First-principles data

- orthorhombic Al<sub>4</sub>Ga<sub>5</sub>SbAs<sub>6</sub>P<sub>2</sub>(010) slab (Imm2): r²SCAN surface energy 0.63 J m⁻²
- NiIn3 (P-3m1), (0001) surface, no spin: RPBE surface energy 0.52 J m⁻²
- Nd8Al3N6 (P-3m1): r²SCAN volumetric mass density 6.73 g/cc, energy above the lowest-energy combination of other phases 33 meV per atom, total DOS at the Fermi energy 0.24 per eV per atom
- orthorhombic SnThGe (Cmcm): r²SCAN net magnetization 0.00 μB per atom
- monoclinic Zr<sub>8</sub>Hf<sub>4</sub>C<sub>8</sub>S<sub>5</sub> (Pm): r²SCAN atomic volume 15.1 Å^3/atom
- monoclinic CrY<sub>2</sub>O<sub>6</sub> (C2/c): r²SCAN atomic volume 12.3 Å^3/atom
- tetragonal Al<sub>2</sub>La<sub>2</sub>SrBa<sub>2</sub>O<sub>9</sub> (I4/mmm): r²SCAN atomic volume 14.3 Å^3/atom
- orthorhombic magnesium thioaluminate (Pnma), bromine at the sulfur position (Br<sub>S</sub>): the study of a defect in HSE06 (with r2SCAN's lattice and size correction) HSE06 defect acceptor level above the VBM 3.44 eV, distance of the deepest charge transition level from the closer band edge, calculated with HSE06 0.64 eV, HSE06 depth of the Br donor level below the CBM 0.64 eV
- orthorhombic GaCoSc<sub>2</sub>(001) slab (Amm2): r²SCAN (remark: on the second side of (001), C next to Sc, H to Co and Sc) energy barrier for CH<sub>4</sub> dissociation from the molecularly adsorbed state (r²SCAN) 0.58 eV, r2SCAN activation energy for CH<sub>4</sub> dissociation from the gas phase 0.44 eV, E<sub>TS</sub> for CH<sub>4</sub> dissociation in r2SCAN 0.44 eV
- Rb4Hf3Te8 (R-3m): r2SCAN+rVV10 bulk modulus 32 GPa
- tetragonal Co<sub>4</sub>Fe (I4/m): r²SCAN maximum local moment m<sub>max</sub> 2.99 μ_B, spontaneous magnetization 2.20 T, Fermi-level spin polarization magnitude 64 %, E(lowest non-FM order) − E(FM) 318 meV per magnetic atom; vs lab value: Fe0.2Co0.8 (alloy): saturation moment per atom = 1.95 μB
- NiRh3Al5O (P-4m2): r²SCAN volumetric mass density 6.71 g/cc, energy above the lowest-energy combination of other phases 117 meV per atom, cohesive energy (E<sub>coh</sub>) 5.46 eV/atom, total DOS at the Fermi energy 0.26 per eV per atom
- rhombohedral ordered In<sub>0.5</sub>Al<sub>0.5</sub>As(10-11) slab (R3m): r2SCAN+rVV10 surface energy 0.99 J m⁻²
- tetragonal SrBa<sub>2</sub>SiO<sub>5</sub>(101) slab (I4/mcm): r²SCAN IP 4.15 eV
- tetragonal AgTmS<sub>2</sub> (I4<sub>1</sub>md): r²SCAN (remark: 4f moments left out) net magnetization 0.00 μB per atom
- cubic W<sub>4</sub>Zn<sub>4</sub>LaBa<sub>7</sub>O<sub>24</sub> (P-43m): r²SCAN bulk modulus 143 GPa
- cubic Sn<sub>3</sub>CaTe<sub>4</sub> (I4<sub>1</sub>32): r²SCAN volumetric mass density 5.75 g/cc, energy above the lowest-energy combination of other phases 25 meV per atom, cohesive energy (E<sub>coh</sub>) 3.26 eV/atom
- monoclinic In<sub>2</sub>BaO<sub>4</sub> (P2<sub>1</sub>/c): HSE06 calculated smallest valence-to-conduction band separation at the same k-point 2.80 eV, calculated band gap with SOC 2.80 eV, volumetric mass density 6.93 g/cc, energy above the lowest-energy combination of other phases 28 meV per atom; vs lab value: band gap = 2.8 eV (monoclinic, powder, diffuse reflectance)
- tetragonal TiLiSiO<sub>4</sub>(101) slab (P4<sub>1</sub>22): r²SCAN surface energy 1.64 J m⁻²
- KBaAlSi3O9 (P-1): a learned potential, on a structure that the potential relaxed and DFT didn't MLIP-relaxed volume (no DFT relaxation) 16.96 Å^3/atom, ΔE<sub>f</sub> with both energy and relaxation from an ML potential instead of DFT -3.187 eV/atom, MLIP energy above competing phases (MLIP-relaxed structure, no DFT relaxation) 72 meV per atom
- orthorhombic Zr<sub>4</sub>YN<sub>6</sub> (Cmcm): r²SCAN shear modulus 127 GPa, modulus of elasticity 320 GPa
- hexagonal Co<sub>5</sub>Ge (P-62m): r²SCAN bulk modulus 202 GPa
- tetragonal ordered Mg<sub>0.5</sub>Zn<sub>0.5</sub>SiP<sub>2</sub> (I-4): HSE06 enthalpy of formation -0.43 eV/atom
- LiIn5Se8 (F-43m): G0W0 with the Wannier-Mott model (from r2SCAN) lowest zero-momentum exciton energy E<sub>X</sub> (G0W0/BSE) 0.90 eV